First-principles data

* Cs₂SiF₆ (space group P3̄m1): hybrid DFT (HSE06) E_f -3.28 eV/atom; vs observed: Cs2SiF6 (Fm-3m): formation enthalpy = -2801 kJ/mol, or -3.226 eV/atom (298 K)
* cubic NaSbO₃ (space group Fd3̄m): DFT (r2SCAN) E_f -1.75 eV/atom
* NpPuB8 (space group Cmmm): DFT (r2SCAN) E_f -0.60 eV/atom
* SrNp₃As₃ (space group R3c): DFT (PBE) E_f -0.63 eV/atom
* PbB₂S₄ (space group Cc): DFT (PBE) E_f -0.46 eV/atom
* Cs₂NiSnF₆ (space group Fm3̄m): r2SCAN+U E_f -2.61 eV/atom
* AgCl (space group Pm-3m): hybrid DFT (HSE06) E_f -0.45 eV/atom; vs observed: AgCl (cubic, Fm-3m): formation enthalpy = -127 kJ/mol (298 K)
* MnI2·2H2O (space group C2/m): r2SCAN+U+rVV10 E_f -1.01 eV/atom; vs observed: MnI2(H2O)2 (phase not stated): formation enthalpy = -201.4 kcal/mol (298 K)
* BaBe2(BO3)(PO4) (space group Pc), no spin: DFT (r2SCAN) E_f -2.93 eV/atom
* Cs₃Ag₃As₂ (space group R3̄m): DFT (r2SCAN) E_f -0.45 eV/atom
* demicheleite-(Cl) (BiSCl) (space group Pnma): rev-vdW-DF2 E_f -0.77 eV/atom; vs observed: formation enthalpy = -208 kJ/mol, or -0.717 eV per atom (give or take 0.023, at 298 K, from decomposition pressures)
* AgFeCrF₇ (space group Cc): r2SCAN+U E_f -2.51 eV/atom
* Ni2FeCl7 (space group P-1): r2SCAN+rVV10 E_f -1.11 eV/atom
* CaPt₄B₄ (space group P4₂/n): DFT (r2SCAN) E_f -0.44 eV/atom
* Ti₅S₈ (space group P3̄m1): DFT (r2SCAN) E_f -1.60 eV/atom
* Ra₂HfWO₆ (space group I4/mmm): hybrid DFT (HSE06) E_f -2.78 eV/atom